First-principles data

rhombohedral Li<sub>2</sub>Sr<sub>6</sub>SbAsO<sub>12</sub> (R-3), biaxially strained by -1.6% in the (11-20) plane by r²SCAN (remark: doubtful) -> directionally averaged hole effective mass (harmonic mean) 2.010 m_e
t-zirconia by PET-OMAD-S (machine-learned potential) -> V/N 11.1 Å³/atom; vs observed: volume 11.16 Å³/atom (diffraction)
monoclinic TaPtTe<sub>4</sub> (P2/m) by PET-OMat-S (machine-learned potential) (remark: doubtful: it includes the strain energy of another functional's geometry) -> formation energy from the elements -0.22 eV atom⁻¹
trigonal BaAlGeH (P3m1) by r²SCAN -> calculated VBM–CBM gap 0.99 eV
monoclinic Ru<sub>2</sub>GeSi (P2<sub>1</sub>), uniaxial strain ε = +1.5% along [010] by PBE -> a 4.784 Å, lattice constant b 4.889 Å, lattice parameter c 4.797 Å, calculated density 8.967 g/cc, average nearest-neighbor distance ⟨d<sub>NN</sub>⟩ 2.426 Å, shortest bond length from Ru to its first coordination sphere 2.412 Å
cubic CoPt (Pm-3m), under an applied pressure of 6 GPa by EAM (force field) (remark: without LO-TO splitting) -> highest-frequency Γ mode without LO–TO splitting 237 cm-1
Ge2SSe, sheet by LDA -> directionally averaged hole effective mass (harmonic mean) 0.126 m_e
trigonal copper gallium oxide (CuGaO<sub>2</sub>) (P3m1) by LDA (remark: doubtful: it includes the strain energy of another functional's geometry) -> formation energy from the elements -1.21 eV atom⁻¹
CaZn2Sb2 (P-3m1) by PBE -> lowest q = 0 optical phonon frequency ν<sub>opt</sub> (minus sign if imaginary) 57.32 cm-1
ZrMoSi4 (P2) by SevenNet-l3i5 (machine-learned potential) -> compression modulus 156 GPa
cubic perovskite rubidium zinc fluoride (Pm-3m) by r²SCAN -> average electron effective mass 0.44 m_e
orthorhombic silver sulfate (Fddd) by r2SCAN+D4 -> formation energy from the elements -1.03 eV atom⁻¹; vs observed: formation enthalpy -716 kJ/mol, or -1.06 eV/atom (298.15 K, evaluated thermochemical table)
tetragonal RbKBrI (P4/mmm) by r²SCAN -> directionally averaged hole effective mass (harmonic mean) 1.381 m_e
tetragonal tantalum disilicide (TaSi<sub>2</sub>) (I4/mmm) by PBE -> V/N 14.8 Å³/atom; vs observed: TaSi2 (P6422): volume 14.47 Å³/atom (diffraction)
cinnabar-type mercuric oxide by revPBE+D3(BJ) -> V/N 17.0 Å³/atom; vs observed: HgO (Imm2): volume 16.13 Å³/atom (diffraction)
rhombohedral ScInN<sub>2</sub> (R-3m) by PW91 -> calculated VBM–CBM gap 1.83 eV
tetragonal RbCuTiN<sub>2</sub> (P-4m2), uniaxial strain ε = +1.5% along [100] by PBE -> calculated VBM–CBM gap 0.69 eV
cubic HfZr<sub>3</sub>C<sub>4</sub> (Pm-3m), under uniaxial strain of +2% in the [111] direction, other dimensions fixed by r²SCAN -> average nearest-neighbor distance ⟨d<sub>NN</sub>⟩ 2.362 Å, shortest bond length from Hf to its first coordination sphere 2.362 Å, longest Hf–X distance (X = first-shell neighbor) 2.362 Å
monoclinic WMoTe<sub>4</sub> (Pm) by PBE+D3(BJ) -> a 6.295 Å, lattice constant b 3.476 Å, lattice parameter c 13.31 Å, calculated density 9.014 g/cc, average nearest-neighbor distance ⟨d<sub>NN</sub>⟩ 2.730 Å, cell angle beta (conventional cell) 90.27 deg
CsCl-type RuSi (Pm-3m) by PBEsol -> N(E) within ~0.2 eV of E<sub>F</sub> 0.125 states/eV per atom
trigonal PdCr<sub>2</sub>RuP<sub>4</sub> (P-3m1), biaxially strained by +2.4% in the (0001) plane by MACE-MPA-0 (machine-learned potential) -> energy difference ΔE with respect to the unstrained lattice 10.23 meV/atom, average of the two in-plane principal stresses (tension taken as positive) 5.068 GPa
monoclinic SrLuAl<sub>4</sub>Ge<sub>4</sub> (P2/m) by PBE -> N(E) within ~0.2 eV of E<sub>F</sub> 0.211 states/eV per atom
monoclinic Cs<sub>2</sub>BiAsO<sub>4</sub> (C2) by r²SCAN -> average electron effective mass 0.87 m_e
L11 NiCu (R-3m) by PBEsol -> V/N 10.7 Å³/atom